Simulation summary

With DFT-r2SCAN, we obtain for ordered MnGa0.5Al0.5 (Pmmm) (remark: doubtful: it includes the strain energy of another functional's geometry) a ΔEf of -0.3 eV per atom.
Calculations on Cr4NiZnSe8 (F-43m) with PET-OMat-S (machine-learned potential) yield a ΔEf of -0.5 eV per atom.
Calculations on Sc5InN6 (C2/m) with RPBE (remark: doubtful: it includes the strain energy of another functional's geometry) yield a ΔEf of -1.6 eV per atom.
With MS2, we obtain for ordered CaBr1.5Cl0.5 (Pm) (remark: doubtful: it includes the strain energy of another functional's geometry) a ΔEf of -2.3 eV per atom.
Calculations on HfTaSi2 (R-3m) with PET-OMat-S (machine-learned potential) yield a ΔEf of -0.3 eV per atom.
With DFT-PBE, we obtain for a sheet of WTe2 (Pmn21) (1 layer) (remark: doubtful: it includes the strain energy of another functional's geometry) a ΔEf of -0.1 eV per atom.
With PET-OMAD-S (machine-learned potential), we obtain for ordered In0.375Ga0.625As (Amm2) a ΔEf of -0.3 eV per atom.
When NbCl4 (C2/m) is measured, the formation enthalpy is -695 kJ/mol (298 K). Calculations on NbCl4 (C2/m) with vdW-DF-cx yield a ΔEf of -1.7 eV per atom.
With PET-OMAD-S (machine-learned potential), we obtain for a sheet of ZrTe2 (P-3m1) (1 layer) (remark: doubtful: it includes the strain energy of another functional's geometry) a ΔEf of -0.9 eV per atom.
In the lab, InN (wurtzite, P63mc) shows a formation enthalpy of -21 kJ/mol, or -0.109 eV/atom (298 K). Calculations on rock-salt InN (Fm-3m) with DFT (LDA) (remark: doubtful: it includes the strain energy of another functional's geometry) yield a ΔEf of 0.0 eV per atom.
With DFT (LDA), we obtain for Ga8P5N3 (I4/mmm) (remark: doubtful: it includes the strain energy of another functional's geometry) a ΔEf of 0.1 eV per atom.
With DFT-r2SCAN, we obtain for ordered CaI1.5Br0.5 (C2/m) a ΔEf of -2.1 eV per atom.
With DFT (LDA), we obtain for AlGa2InSb4 (Ima2) a ΔEf of -0.1 eV per atom.
As measured, HfTiO4 (orthorhombic alpha-PbO2 type, disordered, Pbcn) has a formation enthalpy of -2034 kJ/mol (powder, 298 K, oxide-melt solution calorimetry with tabulated oxide enthalpies). Calculations on ordered Hf0.5Ti0.5O2 (P2/c) with DFT-PBEsol yield a ΔEf of -3.4 eV per atom.
Calculations on Al5GaP6 (C2/m) with DFT-PBE yield a ΔEf of -0.3 eV per atom.
With MS2, we obtain for a sheet of GeSb2Se2Te2 (R3m) (1 layer) (remark: doubtful: it includes the strain energy of another functional's geometry) a ΔEf of -0.1 eV per atom.
With SevenNet-0 (machine-learned potential), we obtain for Al2Li2Si3GeO12 (P1) a ΔEf of -2.6 eV per atom.
With SevenNet-l3i5 (machine-learned potential), we obtain for SnCuO2 (P4mm) (remark: doubtful: it includes the strain energy of another functional's geometry) a ΔEf of -0.9 eV per atom.
Measurements on Si3N4 (Fd-3m) find a formation enthalpy of -776 kJ/mol (powder, oxide melt drop solution calorimetry). With TPSS, we obtain for gamma-Si3N4 (Fd-3m) (remark: doubtful: it includes the strain energy of another functional's geometry) a ΔEf of -1.1 eV per atom.
With optB88-vdW, we obtain for TaNbAsP (Pc) (remark: doubtful: it includes the strain energy of another functional's geometry) a ΔEf of -0.8 eV per atom.
In the lab, TaC (Fm-3m) shows a formation enthalpy of -35 kcal/mol, or -0.759 eV/atom (298 K). With DFT-r2SCAN, we obtain for cubic TaC a ΔEf of -0.7 eV per atom.
With DFT-PBEsol, we obtain for Rb12IClBr10 (C2/m) a ΔEf of -1.8 eV per atom.
With DFT-r2SCAN, we obtain for Al2ScGa3N6 (P31m) (remark: doubtful: it includes the strain energy of another functional's geometry) a ΔEf of -1.2 eV per atom.
With PW91, we obtain for antiperovskite PbCa3O (Pm-3m) (remark: doubtful: it includes the strain energy of another functional's geometry) a ΔEf of -1.6 eV per atom.